{"compound": "TaZr2C2", "space_group": "C2/c", "method": "OFR2", "calculated E_gap [eV]": 0.0}
{"compound": "Fe2VNbSb2", "space_group": "P-4m2", "method": "HSEsol+SOC", "calculated E_gap [eV]": 1.2}
{"compound": "Sc2MgO", "space_group": "R-3m", "method": "HSE12s", "calculated E_gap [eV]": 0.0}
{"compound": "Zr4Ti4SiGe3", "space_group": "I4mm", "method": "HISS", "calculated E_gap [eV]": 0.0}
{"compound": "h-MgO", "method": "SG4", "calculated E_gap [eV]": 3.2, "experiment": "MgO (Fm-3m): band gap = 7.7 eV (direct, optical)"}
{"compound": "ordered Cd0.25Zn0.75O", "space_group": "Amm2", "method": "evGW@r²SCAN", "calculated E_gap [eV]": 2.1, "experiment": "Cd0.25Zn0.75O (alloy, P63mc): band gap = 2.46 eV (film, near-band-edge luminescence)"}
{"compound": "Ga2BP3", "space_group": "P3m1", "system": "+2.4% uniaxial strain along [0001]", "method": "evGW0@r²SCAN", "remark": "doubtful: the k-points may have missed a band edge, or a crossing of bands", "calculated E_gap [eV]": 1.7}
{"compound": "Rh2CdMgGe", "space_group": "Cm", "method": "HSE06", "calculated E_gap [eV]": 0.0}
{"compound": "ZrNa2Cl6", "space_group": "I4/m", "method": "GGA-PBEsol", "calculated E_gap [eV]": 3.5}
{"compound": "VMoP", "space_group": "P-62m", "method": "r²SCAN", "calculated E_gap [eV]": 0.0}
{"compound": "Cu3S2", "space_group": "R32", "method": "r²SCAN", "calculated E_gap [eV]": 0.0}
{"compound": "ScYSb", "space_group": "P4/nmm", "method": "HSE06", "calculated E_gap [eV]": 0.0}
{"compound": "Y2GeO5", "space_group": "Cmc21", "method": "HSE06", "calculated E_gap [eV]": 3.9}
{"compound": "ordered Ti0.5Hf0.5O2", "space_group": "I41/a", "method": "r²SCAN", "calculated E_gap [eV]": 3.7, "experiment": "Ti0.5Hf0.5O2 (orthorhombic, Pbcn): optical gap = 3.42 eV (film, as deposited, indirect allowed transition, XPS Hf:Ti 0.48:0.52, optical absorption)"}
{"compound": "RbFr2H3", "space_group": "I4/mmm", "system": "-3% biaxial strain in the (100) plane", "method": "HSE06", "calculated E_gap [eV]": 3.0}
{"compound": "SnRh3", "space_group": "P63/mmc", "system": "on the lattice of Ni3Sn", "method": "r²SCAN", "calculated E_gap [eV]": 0.0}
{"compound": "ZnTe", "space_group": "F-43m", "system": "+1.5% shear strain between [001] and [110]", "method": "LDA (VWN)", "calculated E_gap [eV]": 0.9, "experiment": "unstrained ZnTe (F-43m): band gap = 2.3 eV (300 K)"}
{"compound": "Mn3Ge", "space_group": "I4/mmm", "system": "+1% biaxial strain in the (100) plane, other dimensions held", "method": "r²SCAN", "remark": "not the ground state", "calculated E_gap [eV]": 0.0, "experiment": "unstrained Mn3Ge (phase not stated): band gap = 0 eV (a metal, no gap)"}
{"compound": "Nb2TaIr", "space_group": "P42/mmc", "method": "HSE06", "calculated E_gap [eV]": 0.0}
{"compound": "ordered Cs0.5Rb0.5KAuSb", "space_group": "Pm", "system": "-0.5% biaxial strain in the (001) plane", "method": "PBE0", "calculated E_gap [eV]": 2.2}
{"compound": "ordered Mg0.5Hg0.5S", "space_group": "R3m", "method": "r²SCAN+rVV10", "calculated E_gap [eV]": 1.1}
{"compound": "La2ZnNiO6", "space_group": "R-3", "method": "HSE06", "calculated E_gap [eV]": 2.3}
{"compound": "MgCu2SiSSe3", "space_group": "Cm", "method": "HSE12", "calculated E_gap [eV]": 2.6}
{"compound": "BSi2P", "space_group": "I-42d", "method": "TPSSh", "calculated E_gap [eV]": 0.8}